Computed values

With HSE06 hybrid DFT, we obtain for Ta3W2 [I4/mmm] an atomic volume of 17.1 Å3/atom.

Calculations on cubic AuSr3N [Pm-3m, no. 221] with rev-vdW-DF2 yield an atomic volume of 27.7 Å3/atom.

With DFT (PBEsol), we obtain for 2H-AgGaO2 [P63/mmc] an atomic volume of 11.9 Å3/atom. Experiment gives AgGaO2 (Pna21) a volume of 13.59 Å³/atom (293 K, diffraction).

Calculations on tetragonal BeO [P4_2/mnm, no. 136] with DFT (PBEsol) yield an atomic volume of 7.1 Å3/atom. Experiment gives BeO (P42/mnm) a volume of 6.97 Å³/atom (diffraction).